formula	symmetry	experimental value	method	atomic volume [Å³ per atom]
NbKBr₆	F4̄3m, no. 216	-	r²SCAN	36.5
LiKSi₂O₅	P2₁, no. 4	volume 12.99 Å³/atom (150 K, diffraction)	r²SCAN	13.2
Ti₂LaNaO₆	Imma, no. 74	-	PBE	13.3
Ag2MnI4	I-42m	-	r2SCAN+U+rVV10	36.0
CoCsO₂	I4̄2d, no. 122	-	r2SCAN+rVV10	17.2
Tl₃K₂I₇	P2/m, no. 10	-	r2SCAN+rVV10	44.2
BiPbTi₄	I4mm, no. 107	-	r²SCAN	20.5
MgTi2H7	Immm	-	r²SCAN	6.9
CrO₂	Pbcn, no. 60	CrO2 (P42/mnm): volume 9.50 Å³/atom (diffraction)	r²SCAN	9.3
Ru2ZrIn	Fm-3m	-	r²SCAN	16.8
Ni₂LiTeO₆	Pc, no. 7	-	r²SCAN	10.2
Be₄SiN₄	Pmm2, no. 25	-	r²SCAN	7.4
Fe₄Sr₄O₁₁	Cmmm, no. 65	volume 12.17 Å³/atom (diffraction)	r2SCAN+U	12.3
TiTcSi	P4/nmm	-	r²SCAN	15.1
MnRb₂Cl₄	I4/mmm, no. 139	volume 29.40 Å³/atom (diffraction)	r2SCAN+U	29.7
vacancy-ordered double perovskite PtK₂Br₆	Fm3̄m, no. 225	volume 30.80 Å³/atom (diffraction)	PBE	32.9